First-principles data

Pd₃CuGa₂ (P4/mmm, #123)
functional: HSE06 hybrid DFT
calculated band gap: 0.0 eV

Mg₂Cd₂HgTe₅ (R3m, #160), at a pressure of 3 GPa
functional: DD-RSH-CAM+SOC
calculated band gap: 1.5 eV

RbKNaP (P6₃mc, #186)
functional: HSE06 hybrid DFT
calculated band gap: 0.9 eV

Mg2Cd2HgSeTe4 (Cm), -3% biaxial strain in the (010) plane
functional: DSH
calculated band gap: 1.9 eV

KZnP (P6₃/mmc, #194), fixed RbZnP cell
functional: DFT-LDA
calculated band gap: 0.6 eV

Cs₃K₂AuSb₂ (R-3m, #166)
functional: PBE0
calculated band gap: 2.3 eV

K₂NaTlI₄ (P2/m, #10)
functional: HSE06 hybrid DFT
calculated band gap: 4.1 eV

Li2SrO2 (P-3m1)
functional: HSE06 hybrid DFT
calculated band gap: 5.8 eV

MnBeGeSiAs₄ (I-4, #82)
functional: HSE06 hybrid DFT
calculated band gap: 0.6 eV

Ga₇P₄As₃ (R3m, #160)
functional: N12-SX
calculated band gap: 2.1 eV

BaSr₂CaSe₄ (Cmmm, #65), under biaxial strain of -1.5% in the (010) plane
functional: HSE06 hybrid DFT
calculated band gap: 2.8 eV

Al₃P₂As (I-4m2, #119), under biaxial strain of +3% in the (001) plane
functional: WC
calculated band gap: 1.1 eV

WSi2 (P6422), on the lattice of MnSi2
functional: MS-PBEl
remark: doubtful: the gap is so narrow that the bands may be crossed or inverted
calculated band gap: 0.0 eV
experimental value: WSi2 (hexagonal, P6222): band gap 0.4 eV (film, from temperature dependence of resistivity, resistivity versus temperature)

B1 CdO
functional: TM
calculated band gap: 0.0 eV
experimental value: optical gap 2.1 eV (mostly optical data, may exceed electronic gap)

ScInGa₂N₄ (Cm, #8)
functional: optB88-vdW
calculated band gap: 1.4 eV

CuAlS₂ (P6₃/mmc, #194)
functional: HSE06 hybrid DFT
calculated band gap: 2.4 eV
experimental value: CuAlS2 (chalcopyrite, I-42d): band gap 3.5 eV (298 K)

LiNaO (P4/nmm)
functional: DD-RSH-CAM
calculated band gap: 5.1 eV

SrAu₂Al (R-3m, #166), fixed SrPt₂Al cell
functional: HSE12s
calculated band gap: 0.0 eV

Mg₂CdZnO₄ (P-4m2, #115), under biaxial strain of +3% in the (001) plane
functional: HSE06 hybrid DFT
calculated band gap: 2.9 eV

CdZn₃TeSSe₂ (Amm2, #38)
functional: DD-r2SCANH+SOC
calculated band gap: 1.2 eV

Ti₂Zn₂NiCuAl₂ (P-4m2, #115)
functional: HSE06 hybrid DFT
calculated band gap: 0.0 eV

Cr₂Ru₃Ir₃ (Fmmm, #69)
functional: WC
calculated band gap: 0.0 eV

Ra₂Fe₄AsP₃ (Amm2, #38)
functional: r2SCAN+rVV10
calculated band gap: 0.0 eV

HgTe (F-43m, #216)
functional: N12-SX
calculated band gap: 0.0 eV
experimental value: band gap 0 eV (a semimetal, at an unstated temperature)